| crystal | space group | case | theory | calculated E$_g$ [eV] | expt. |
|---|---|---|---|---|---|
| CaMgSbI | - | ultrathin sheet, two layers, parallel, I over Ca | HSEsol | 2.1 | - |
| Nb$_6$CoRh | Pm-3 | 1 + 1 superlattice | WC | 0.0 | - |
| CeZrS4 | P4/mmm | 1 + 1 superlattice | DFT (LDA) | 0.0 | - |
| PbZnSeTe | - | ultrathin sheet, two layers, turned 180°, Se over Te | HSE06+D3 | 1.6 | - |
| Hg$_2$SnGeP$_4$ | I-4 | - | DFT-HSE06 | 0.6 | - |
| ordered Ta$_{0.5}$Nb$_{0.5}$V$_2$ | F-43m | - | DFT-r2SCAN | 0.0 | - |
| V$_2$RuPt | Pmmm | 2 + 2 superlattice | DFT-r2SCAN | 0.0 | - |
| Zn$_4$S$_2$SeTe | P-4m2 | - | DFT-HSE06 | 2.0 | - |
| Hf$_2$O | P-3m1 | - | DFT-HSE06 | 0.0 | - |
| InSn | P4/mmm | 1 + 1 superlattice | HSE12s | 0.0 | InSn (phase not stated): band gap = 0 eV (a metal, no gap) |
| CrB-type yttrium monosilicide | Cmcm | - | r2SCAN+rVV10 | 0.0 | band gap = 0 eV (metallic, no gap) |
| Pb$_3$Se$_2$I$_2$ | C2/m | - | DFT-HSE06 | 1.8 | - |
| Ba$_6$SnGeO$_2$ | P4/mmm | 1 + 1 superlattice | PBEsol+D3(BJ) | 0.0 | - |
| TiRh2 | C2/m | - | DFT-HSE06 | 0.0 | - |
| CoNi3S4 | P-43m | - | r2SCAN+rVV10 | 0.0 | - |
| Ag$_2$ZnGeTe$_4$ | I-4 | - | DFT-HSE06 | 0.9 | - |
| Pt2Mo-type MoNi2 | Immm | - | HSE12s | 0.0 | - |
| FeCoPt$_6$ | Fm-3m | 1 + 1 superlattice | DFT-PBEsol | 0.0 | - |
| herzenbergite (tin monosulfide) | - | - | DFT-HSE06 | 1.2 | band gap = 1.16 eV (orthorhombic (GeS-type, Pnma), single crystal, 20 K, x-polarised optical absorption) |
| Sc$_6$Ru$_4$FeCo | Pmma | 2 + 2 superlattice | DFT-PBEsol | 0.0 | - |
| zinc gallium selenide | P-42m | - | DFT-PBEsol | 1.2 | ZnGa2Se4 (phase not stated): band gap = 2.2 eV (298 K, approximate) |
| Rh$_3$Ni | Pm-3m | - | PBEsol+DMFT | 0.0 | - |
| ZrTiSi$_2$O$_8$ | Pmma | 2 + 2 superlattice | TASK | 3.4 | - |
| ordered Cd$_{0.5}$Hg$_{0.5}$Se | P4/nmm | 2 + 2 superlattice | DFT (LDA) | 0.0 | - |
| V$_4$Cr | R-3m | - | SCAN | 0.0 | - |
| BeMg$_2$SSe$_2$ | Imm2 | - | CAM-B3LYP | 6.8 | - |
| Fe2SiSe | Cmcm | - | PBEsol+DMFT | 0.0 | - |
| Mg2ScN | R-3m | - | HISS+SOC | 0.0 | - |
| CdHgZn$_4$Se$_2$Te$_4$ | C222 | 2 + 2 superlattice | HISS | 0.7 | - |
| Ag$_4$InBi | F-43m | - | AM05 | 0.0 | - |
| ordered TiSe$_{0.5}$S$_{0.5}$ | P-6m2 | 1 + 1 superlattice | GFN1-xTB (tight binding) | 0.0 | - |
| TaTi | Pm-3m | 1 + 1 superlattice | rSCAN | 0.0 | - |